| formula | symmetry | functional | E_f [eV/atom] | experiment |
|---|---|---|---|---|
| Al2O6SrTh | No. 123 | r2SCAN | -3.54 | - |
| Ra6SbAs2 | C2/m | r2SCAN+D4 | -0.90 | - |
| MoSiTa2 | No. 133 | r2SCAN | -0.37 | - |
| Al3Au2Bi | No. 164 | r2SCAN | -0.36 | - |
| Al3Ga5O14Si | No. 8 | r2SCAN | -2.57 | - |
| DyPaO4 | I41/a | r2SCAN | -4.03 | - |
| GaSe (gallium selenide) | No. 15 | r2SCAN+rVV10 | -0.44 | GaSe (P-6m2): formation enthalpy -159 kJ/mol, or -0.824 eV/atom (298 K) |
| InTaSe3 | Pnma | r2SCAN | -0.72 | - |
| BaMg2N6SrTa2 | No. 59 | r2SCAN | -1.30 | - |
| Ag2As4CaSi6Y7 | No. 160 | r2SCAN | -1.07 | - |
| NH4Mo3S6·NH3 | Pm | r2SCAN+rVV10 | -0.63 | - |
| As2Ge2Ir6Si2Sr2Tl | No. 139 | r2SCAN | -0.63 | - |
| CdZn2F6 | Pnma | r2SCAN | -2.55 | - |
| MgNa2O12P2STi | No. 9 | r2SCAN+rVV10 | -2.51 | - |
| CuPt | No. 227 | r2SCAN | -0.17 | - |
| C2Si3 | No. 52 | r2SCAN | -0.08 | - |